First-principles data

| Formula | Symmetry | System | Theory | Remark | Result | lab value |
|---|---|---|---|---|---|---|
| MgNiAl2 | Fm-3m | - | DFT (r2SCAN) | - | mean atomic volume 14.2 Å^3/atom | - |
| SrCaTi2O6 | Pmn21 | no spin | r2SCAN+rVV10 | - | shear elastic modulus 97.3 GPa; Young's modulus 247 GPa | - |
| Fe1 Se2 Tl1 | Fdd2 | - | hybrid DFT (HSE06) | - | calculated E_g^dir 1.73 eV | - |
| La2 Sb3 Yb2 | I-4 | - | PBEsol, at 300 K with vibrations | - | finite-temperature volume V at 300 K (DFT-PBEsol, vibrations included) 29.99 Å^3/atom | - |
| C2 Nb1 Ti1 | R-3m | - | DFT (PBEsol) | - | logarithmically averaged phonon energy ħω_log 39.3 meV; λ_L (clean limit) 42 nm; coherence length ξ of the defect-free superconductor 198 nm; relative width of the superconducting gap distribution on the Fermi surface 34 %; λ⟨ω²⟩ 1286 meV² | - |
| As2 Be2 Sr1 | P-3m1 | - | DFT (r2SCAN) | - | total magnetic moment per atom 0.00 Bohr magnetons per atom | - |
| ScGa3Al2 | P4mm | - | r2SCAN, for the best-conducting or the mean polarisation | - | lowest plasmon energy (best-conducting or mean polarization) 15.13 eV | - |
| layered polysilane (SiH) | - | - | DFT (r2SCAN) | - | formation energy from the elements 0.04 eV/atom | - |
| NaLiCrO4 | Imma | - | DFT (r2SCAN) | - | ion-clamped dielectric constant 3.18; min. optical phonon freq. 55 cm⁻¹; maximum phonon frequency ω_max at Γ (with NAC) 995 cm⁻¹; in-phase vibration frequency of Li and its periodic replicas 263 cm⁻¹ | - |
| Ag1 Cs6 K1 O2 | P-6m2 | - | hybrid DFT (HSE06) | - | calculated E_gap 0.49 eV | - |
| CsScO2 | I-42d | - | r2SCAN+rVV10 | - | crystal density 4.28 g/cm3; energy relative to competing phases -4 meV per atom; cohesive energy E_c 5.63 eV/atom | - |
| Al1 As4 Cu1 Si2 | I-42m | - | hybrid DFT (HSE06) | - | calculated E_g^dir 0.90 eV | - |
| Tl2MoO4 | C2 | - | DFT (r2SCAN) | - | mean refractive index change per unit pressure 52.04 10⁻³ per GPa; maximum stress-optic coefficient 60.26 per TPa; maximum acousto-optic figure of merit M_2 for longitudinal waves 203.56 10⁻¹⁵ s³/kg; maximum Brillouin figure of merit n⁷p²/(ρv) 872.2 10⁻⁹ m² s/kg | - |
| Nb2MoSi2 | C2/m | - | DFT (r2SCAN) | - | formation energy from the elements -0.42 eV/atom | - |
| rock-salt HfN | Fm-3m | - | DFT (r2SCAN) | - | formation energy from the elements -1.88 eV/atom | formation enthalpy -369.3 kJ/mol (298 K) |
| α-gallium monotelluride | - | - | r2SCAN+rVV10 | - | static dielectric constant ε_0 10.7 | static permittivity 9.7 (along c) |
| Pt2ZnGa | P4/mmm | - | DFT (r2SCAN) | - | mean atomic volume 14.4 Å^3/atom | - |
| cubic boron monoarsenide | - | - | DFT (r2SCAN) | - | mean atomic volume 13.7 Å^3/atom | volume 13.63 Å³/atom (diffraction) |
| Mg6TiAlB4 | P-6m2 | - | DFT (r2SCAN) | - | mean atomic volume 14.9 Å^3/atom | - |
| Ga1 Lu1 Pd1 | Pnma | - | DFT (r2SCAN) | - | total solar absorptance of a smooth, flat surface 38 %; −ε_1/ε_2 at 800 nm 0.46; R(800 nm) 63 %; T_vis (daylight, 10 nm thick film) 35 % | - |
| Cu1 I4 Tl3 | I-43m | - | DFT (r2SCAN) | - | mean atomic volume 36.5 Å^3/atom | - |
| B1 Ba1 H5 | F-43m | - | r2SCAN+rVV10 | - | total magnetic moment per atom 0.00 Bohr magnetons per atom | - |
| O5 Po2 Tl2 | I-4m2 | - | r2SCAN+rVV10 | without LO-TO splitting | highest optical phonon frequency at Γ 649 cm⁻¹ | - |
| RbCo2As2 | I4/mmm | - | DFT (r2SCAN) | - | phonon-limited resistivity at 300 K along the most conductive direction (r2SCAN) 16.49 μΩ-cm; resistivity anisotropy ρ_max/ρ_min (r2SCAN) 8.07; r2SCAN electron-phonon resistivity at 77 K in the Ziman approximation 3.55 μΩ-cm; r2SCAN phonon-limited TCR at 300 K 0.366 % per K; Drude scattering time τ at 300 K 22.0 fs; unscreened plasma frequency ω_p from the r²SCAN functional 3.09 eV | - |